{"compound": "orthorhombic germanium(II) sulfide", "expt.": "a = 10.47, b = 3.641, c = 4.297 Å (diffraction, on the paper's own axes), density = 4.24 g/cm³ (orthorhombic, single crystal, calculated from X-ray cell)", "method": "rev-vdW-DF2", "lattice constant a [Å]": 10.60, "lattice constant b [Å]": 3.687, "lattice constant c [Å]": 4.280, "density [g/cm³]": 4.157, "mean distance to the nearest neighbour [Å]": 2.458, "shortest distance from S to its first shell of neighbours [Å]": 2.458}
{"compound": "Sr₂HfNbO₆", "space_group": "P4/mmm, No. 123", "system": "at the lattice parameters of Ba₂HfNbO₆", "method": "DFT-PBE", "theoretical band gap [eV]": 0.00}
{"compound": "ordered Ta₀.₂₅Nb₀.₇₅O₂", "space_group": "Pmmm, No. 47", "system": "(010) plane strained biaxially by +2%", "method": "DFT-PBE", "lattice constant a [Å]": 2.974, "lattice constant b [Å]": 6.958, "lattice constant c [Å]": 7.166, "density [g/cm³]": 6.582, "mean distance to the nearest neighbour [Å]": 2.052, "shortest distance from O to its first shell of neighbours [Å]": 2.020}
{"compound": "SnPtS₄", "space_group": "P2/m, No. 10", "system": "(100) plane strained biaxially by +2%", "method": "MACE-MPA-0+D3(BJ) (machine-learned potential)", "energy relative to the unstrained cell [meV/atom]": 8.804, "mean in-plane stress, positive in tension [GPa]": 3.424}
{"compound": "MgSb2", "space_group": "I4/mmm", "method": "DFT (LDA)", "energy of formation [eV per atom]": -0.05}
{"compound": "TiNiGe₂", "space_group": "Pmn2₁, No. 31", "system": "(001) plane strained biaxially by -2.25%", "method": "DFT-PBEsol", "density of states within about 0.2 eV of the Fermi level [states/eV per atom]": 0.414, "energy relative to the unstrained cell [meV/atom]": 12.62, "mean in-plane stress, positive in tension [GPa]": -6.426}
{"compound": "SbVSe₄", "space_group": "P6̄m2, No. 187", "method": "PBE+D3(BJ)", "net moment [μB per atom]": 0.15}
{"compound": "TaSi3C4", "space_group": "P3m1", "system": "+1.6% uniaxial strain along [11-20], other dimensions held", "method": "DFT-PBEsol", "density of states within about 0.4 eV of the Fermi level [states/eV per atom]": 0.155, "energy relative to the unstrained cell [meV/atom]": 3.263, "uniaxial stress, positive in tension [GPa]": 6.461}
{"compound": "Li4Ag2ZnSi", "space_group": "R3m", "method": "revTPSS", "density of states within about 0.2 eV of the Fermi level [states/eV per atom]": 0.255}
{"compound": "GaInSiGeO7", "space_group": "P1", "method": "MACE-MPA-0 (machine-learned potential)", "shear modulus (Hill average) [GPa]": 55.39, "Young's modulus (Hill average) [GPa]": 146.0}
{"compound": "ordered NbS₀.₂₅Se₁.₇₅", "space_group": "P3m1, No. 156", "system": "(0001) plane strained biaxially by -3%", "method": "PBE+D3(BJ)", "energy relative to the unstrained cell [meV/atom]": 24.62, "mean in-plane stress, positive in tension [GPa]": -6.496}
{"compound": "GaAlO₃", "space_group": "R3̄, No. 148", "system": "external pressure of 3 GPa", "expt.": "GaAlO3 (alloy, R-3c): band gap = 6.45 eV (film, XPS energy-loss onset)", "method": "DFT-PBEsol", "theoretical band gap [eV]": 4.17}
{"compound": "La₃Mg", "space_group": "Pm3̄m, No. 221", "method": "r²SCAN+D3(BJ)", "mean Fermi velocity [10⁵ m/s]": 3.947}
{"compound": "ZnAlGaSe₄", "space_group": "I4̄, No. 82", "method": "PBEsol+D3", "theoretical smallest direct gap [eV]": 1.905}
{"compound": "strontiofluorite (strontium difluoride)", "system": "(110) plane strained biaxially by +0.5%", "expt.": "unstrained SrF2 (Fm-3m): density = 4.24 g/cm³ (theoretical full density)", "method": "DFT-PBEsol", "density [g/cm³]": 4.346, "mean distance to the nearest neighbour [Å]": 2.493, "shortest distance from F to its first shell of neighbours [Å]": 2.493, "longest distance from F to its first shell of neighbours [Å]": 2.503, "strain normal to the (110) plane [%]": -0.425}
{"compound": "BiSbTe₃", "space_group": "P2₁/m, No. 11", "system": "+1% biaxial strain in (001), no Poisson relaxation", "method": "HSE03", "theoretical band gap [eV]": 0.37}
{"compound": "W₂MoS₄Se₂", "space_group": "P3m1, No. 156", "system": "+2% uniaxial deformation along [0001]", "method": "HSE06@PBE", "theoretical band gap [eV]": 1.28}
{"compound": "InB₃N₂P₂", "space_group": "P3m1, No. 156", "method": "DFT (LDA)", "remark": "doubtful: it includes the strain energy of another functional's geometry", "energy of formation [eV per atom]": 0.39}
{"compound": "W2Mo2SeSTe6", "space_group": "Pm", "method": "rev-vdW-DF2", "volume [Å³ per atom]": 24.0}
{"compound": "Li₅HfP₃", "space_group": "C2/c, No. 15", "method": "DFT-PBEsol", "volume [Å³ per atom]": 17.3}
{"compound": "ordered Ba₀.₅Sr₀.₅O", "space_group": "R3̄m, No. 166", "system": "-4.5% biaxial strain in (0001), no Poisson relaxation", "method": "WC", "hole mass (harmonic mean over directions) [m_e]": 1.093, "energy relative to the unstrained cell [meV/atom]": 54.50, "mean in-plane stress, positive in tension [GPa]": -11.47}
{"compound": "Li₂S (dilithium sulfide)", "space_group": "Fm3̄m, No. 225", "system": "at the lattice parameters of Li₂Se", "expt.": "unstrained Li2S (Fm-3m): highest zone-centre phonon = 373 cm⁻¹ (powder, Raman spectroscopy)", "method": "PET-MAD-S 1.6 (machine-learned potential)", "remark": "without LO-TO splitting", "top optical phonon [cm⁻¹]": 305}
{"compound": "ordered Na₀.₅Li₀.₅Cl", "space_group": "P4/mmm, No. 123", "method": "TPSS", "bulk modulus [GPa]": 27}
{"compound": "ordered Ta₀.₅Nb₀.₅VSi₂", "space_group": "Pmmm, No. 47", "system": "external pressure of 4 GPa", "method": "DFT-PBE", "density of states within about 0.2 eV of the Fermi level [states/eV per atom]": 0.619}